Within r2SCAN+U, KNaNi2O4 [P-1] is found to have a magnetic moment per atom of 0.00 Bohr magnetons per atom.
manganese(II) metavanadate [No. 12] was studied in DFT (PBE), where its average volume per atom equals 13.6 Å³/atom. In experiments on it, the volume is 11.39 Å³/atom (diffraction).
NdCrOS [No. 166] was studied in r2SCANh (remark: 4f levels left out), where its theoretical smallest direct gap equals 1.33 eV.
Within DFT (r2SCAN), CrMn [No. 221] is found to have a magnetic moment per atom of 0.36 Bohr magnetons per atom.